Calculated properties

At the DFT (LDA) level, Ga4Sr2BaO9 in R32, #155 (remark: doubtful: it includes the strain energy of another functional's geometry) shows an enthalpy of formation of -2.49 eV/atom.
At the DFT-HSE06 level, Zn2CdMg5O8 in P4/mmm, #123 (at 5 GPa) shows a (V − V_0)/V_0 of -2.810 %.
According to DFT-PBEsol, SnAuSr in P63/mmc, #194 (on the lattice of BaAuSn) (remark: doubtful) has an e-ph resistivity at 300 K (I ∥ ab) of 75.68 μΩ cm, a c-axis resistivity due to electron-phonon scattering at 300 K of 276.4 μΩ cm and a λ_ep of 1.301.
At the vdW-DF-cx level, NOIF4 in I4cm, #108 (at 3 GPa) shows a lowest Γ-point phonon frequency excluding acoustic modes (imaginary reported as negative) of 53.98 cm⁻¹.
According to DFT (LDA), Mn2Y4Zn3Mg3 in I4/mmm, #139 has a DOS within ~0.4 eV of E_F of 0.869 states/eV per atom, a spin polarization P close to the Fermi level of -16.57 % and a largest on-site spin moment of 3.962 Bohr magnetons.
According to MACE-MPA-0 (machine-learned potential), CuLaGe2Si in I4mm, #107 has a second-order elastic constant C44 of 43.81 GPa, a Poisson's ratio ν_H in the Hill approximation of 0.356, a polycrystalline longitudinal sound velocity of 4.196 km s⁻¹, a S-wave velocity of the polycrystalline material of 1.982 km s⁻¹ and a Debye temperature (elastic) of 247.1 K.
According to DFT-PBEsol, α-cristobalite germanium dioxide in P41212, #92 (+3% biaxial strain in the (110) plane, other dimensions held) has a lowest Γ-point phonon frequency excluding acoustic modes (imaginary reported as negative) of 62.44 cm⁻¹, an average ε_∞ of 2.889 and a polarization-averaged long-wavelength refractive index of 1.700. In experiments on unstrained GeO2 (P42/mnm), the electronic permittivity is 4.1 (in the basal plane). In experiments on unstrained GeO2 (amorphous), the refractive index is 1.607 (at 589 nm).
At the DFT-PBEsol level, NaPbSb in P4/nmm shows an enthalpy of formation of -0.13 eV/atom.